Task: estimate the PBEsol+DMFT result for AsCaRu (P6̄m2, hexagonal).
Answer: maximum PM-phase persistent d-shell moment 0.172 μB, largest instantaneous d-shell moment m_inst 1.444 μB and effective mass enhancement 1.176

Q: What does SevenNet-l3i5 (machine-learned potential) give for GaInSe₃TeZn (P1, triclinic) (remark: without LO-TO splitting)?
A: The highest-frequency Γ mode without LO–TO splitting is 221 1/cm.

Task: estimate the DFT-r2SCAN result for Co2NiSn2 (R3m).
Answer: volume per atom 14 Å³ per atom

Q: What does DFT (LDA) give for carborundum (P6̄m2, hexagonal) (uniaxial strain ε = -1% along [112̄0])?
A: The volume per atom is 13 Å³ per atom.
When unstrained SiC (R3m) is measured, the volume is 10.36 Å³/atom (diffraction).

Q: What does r²SCAN+SOC give for InSSeTi (R3m, rhombohedral)?
A: The volume per atom is 22 Å³ per atom.

Q: What does DFT-PBEsol give for Au₂SbSn (R3m, rhombohedral)?
A: The calculated bandgap energy is 0.0 eV.

Task: estimate the DFT-PBEsol result for Ga₂HfMg (P4/mmm, tetragonal).
Answer: electron-phonon resistivity at 300 K 10 uOhm cm

Task: estimate the DFT-PBEsol result for CaGeSeTe (P2/m, monoclinic) (remark: doubtful: the cell and its end members may not have kept one structure).
Answer: alloy formation enthalpy from the R3̄m parent compounds CaGeTe₂ and CaGeSe₂ 42.12 meV atom⁻¹